We ran r²SCAN on tetragonal NaMg4CuAg4 in P4/m, #83 and found that its volume is 18 Å³ per atom.
We ran r²SCAN on USi2B2 in C2/m and found that its volume is 13 Å³ per atom.
When orthorhombic Rb3CuO3 in Cmcm, #63 is calculated with r²SCAN, the volume is 21 Å³ per atom.
We ran r²SCAN on GdAg2 in Imma and found that its volume is 22 Å³ per atom. Experimentally, GdAg2 (I4/mmm) has a volume of 21.84 Å³/atom (diffraction).
When triclinic Mn2FeTaO6 in P1, #1 is calculated with r²SCAN, the volume is 11 Å³ per atom.
We ran r²SCAN+rVV10 on trigonal Cs2SeBr6 in P-3m1, #164 and found that its volume is 34 Å³ per atom.
When Cs2ThO3 in P63/mcm is calculated with r²SCAN, the volume is 23 Å³ per atom.
We ran r²SCAN on Rb5KO3 in Amm2 and found that its volume is 23 Å³ per atom.
We ran PBE on tetragonal Eu4MnS5 in I4, #79 and found that its volume is 24 Å³ per atom.
We ran PBE on Ti3O in P-31c and found that its volume is 14 Å³ per atom. Measurements on it find a volume of 13.72 Å³/atom (diffraction).
We ran r²SCAN+rVV10 on trigonal GaZrSe3 in P3m1, #156 and found that its volume is 25 Å³ per atom.
When monoclinic MnCl2F in C2/c, #15 is calculated with r²SCAN+U+rVV10, the volume is 20 Å³ per atom.
We ran r²SCAN+rVV10 on orthorhombic Cs2La2CoS5 in Cmcm, #63 and found that its volume is 31 Å³ per atom.
We ran r²SCAN on trigonal Ca2SbF4 in P-3m1, #164 and found that its volume is 17 Å³ per atom.
We ran r²SCAN+rVV10 on SiAs2 in P-421m and found that its volume is 23 Å³ per atom. When SiAs2 (Pa-3) is measured, the volume is 18.21 Å³/atom (diffraction).
We ran r²SCAN+U on cubic CoF in Fm-3m, #225 and found that its volume is 11 Å³ per atom.